Q: What does WC give for NbZr2O6 (P-3m1) (+1.2% biaxial strain in the (0001) plane) (remark: doubtful: the average over energy may be far from the value at the Fermi level itself, and can even change the other way)?
A: The near-Fermi-level density of states (DOS, window half-width ≈ 0.2 eV) is 0.681 states/eV per atom.

Q: What does HSE06@PBE give for a sheet of In4Te2SeS?
A: The computed E_gap is 1.6 eV.

Task: estimate the PBEsol result for NaLiTi4O8 (F-43m).
Answer: near-Fermi-level density of states (DOS, window half-width ≈ 0.4 eV) 0.345 states/eV per atom

Task: estimate the rev-vdW-DF2 result for Ge2SbGaTe5 (P3m1) (+3% biaxial strain in the (0001) plane).
Answer: average volume per atom 29 Å³/atom

Task: estimate the GW (G₀W₀@PBE) result for SnTeO4 (Cmmm).
Answer: computed E_gap 1.3 eV

Task: estimate the r2SCAN result for HfNb3Si2C6 (P3m1).
Answer: average volume per atom 13 Å³/atom

Task: estimate the WC result for LiNi (Pm-3m) (on the lattice of LiAu).
Answer: computed E_gap 0.0 eV

Task: estimate the HSE06@PBE result for Zn6S5Se (P3m1) (-1% biaxial strain in the (0001) plane).
Answer: computed E_gap 2.7 eV

Q: What does SevenNet-0 (machine-learned potential) give for ilmenite-type LiNbO3?
A: The average volume per atom is 12 Å³/atom.
Measurements on LiNbO3 (R-3) find a volume of 11.26 Å³/atom (diffraction).

Task: estimate the PBEsol result for ScNbSi2 (Pmn2_1) (+2.4% biaxial strain in the (010) plane).
Answer: min. optical phonon freq. at Γ (imag. as negative) 145.8 cm-1

Q: What does MEAM (force field) give for Mn2Co3Ni3 (Pmm2) (+6.75% shear strain between [100] and [001])?
A: The energy relative to the unstrained structure is 14.14 meV/atom and the τ is 5.981 GPa.

Task: estimate the MACE-MPA-0 (machine-learned potential) result for Sr2HfTiO6 (P4/m).
Answer: single-crystal elastic constant C44 99.39 GPa, νH 0.243, longitudinal sound velocity vl (polycrystalline) 6.864 km/s, polycrystalline transverse sound velocity 4.000 km/s and θD from the mean sound velocity 560.4 K

Q: What does PBE+D3(BJ) give for GeSi5C5Sn (Pm)?
A: The near-Fermi-level density of states (DOS, window half-width ≈ 0.4 eV) is 0.108 states/eV per atom.

Task: estimate the PBEsol result for LuScO3 (P3m1).
Answer: K0 171 GPa

Task: estimate the PBEsol result for Sn2SSe (P3m1).
Answer: computed E_gap 0.0 eV

Task: estimate the PET-OMAD-S (machine-learned potential) result for GaAlN2 (Pmc2_1).
Answer: average volume per atom 11 Å³/atom

Q: What does PBEsol give for Pb2HfRuO6 (I4/m) (+1.2% biaxial strain in the (110) plane)?
A: The net magnetization is 0.2 μB per atom.

Task: estimate the PBEsol result for Ba2HfPbO6 (P4/mmm).
Answer: electron band mass 0.21 m0

Task: estimate the LDA result for TlVO3 (R3m) (on the lattice of TlNiO3).
Answer: computed E_gap 0.0 eV

Task: estimate the PBEsol result for BaFe2TiO6 (R3) (remark: doubtful).
Answer: reciprocal of the direction-averaged inverse hole effective mass 1.879 m0

Task: estimate the SevenNet-0 (machine-learned potential) result for Al6P4AsSb (Cm).
Answer: min. optical phonon freq. at Γ (imag. as negative) 65.21 cm-1

Q: What does PET-OMat-S (machine-learned potential) give for SiGe11 (P3m1) (-0.75% uniaxial strain along [11-20])?
A: The average volume per atom is 23 Å³/atom.

Q: What does PBE+D3(BJ) give for MoVS2Te2 (P3m1) (+1.5% uniaxial strain along [1-100])?
A: The near-Fermi-level density of states (DOS, window half-width ≈ 0.2 eV) is 0.301 states/eV per atom, the spin polarisation near the Fermi level is -57.72 %, the largest single-site spin moment (m_max) is 0.599 μ_B, the energy relative to the unstrained structure is 2.112 meV/atom and the uniaxial normal stress (compression negative) is 2.117 GPa.

Task: estimate the MACE-MPA-0 (machine-learned potential) result for PaN (P6_3/mmc).
Answer: average volume per atom 16 Å³/atom

Q: What does PBE give for SnGe2N4 (Imma) (-1% biaxial strain in the (001) plane)?
A: The reciprocal of the direction-averaged inverse hole effective mass is 0.722 m0.

Q: What does r2SCAN give for Zn2VAsO7 (C2/m) (C2/m order with 100% unlike pairs) (remark: doubtful: it includes the strain energy of another functional's geometry)?
A: The energy relative to the Cm ordering is 5.379 meV/atom.

Q: What does LDA give for antiperovskite Co3SnC (+2.4% biaxial strain in the (001) plane)?
A: The net magnetization is 0.2 μB per atom.

Q: What does PBE give for RbAuSe (Cmcm) (+4.5% shear strain between [001] and [010])?
A: The average high-frequency dielectric constant is 4.426 and the n_avg (long-wavelength limit, mean over directions) is 2.104.

Task: estimate the PBE result for TiIr2NbO8 (Cmmm).
Answer: crystal density 8.057 g/cc, mean nearest-neighbour distance 2.004 Å, length of lattice vector a 6.556 Å, unit cell dimension b 6.567 Å, cell length c 6.253 Å and average distance from the Ir site to its 6 nearest neighbors 2.020 Å

Task: estimate the PBE+D3(BJ) result for In3PAs2 (P3m1).
Answer: formation energy -0.2 eV atom⁻¹

Task: estimate the LDA (VWN) result for LiAg3 (P6_3/mmc) (+2% biaxial strain in the (0001) plane).
Answer: DOS at the Fermi level 0.311 states/eV per atom

Task: estimate the PET-OMat-S (machine-learned potential) result for Zr4Al2CN (P-3m1).
Answer: single-crystal elastic constant C44 86.93 GPa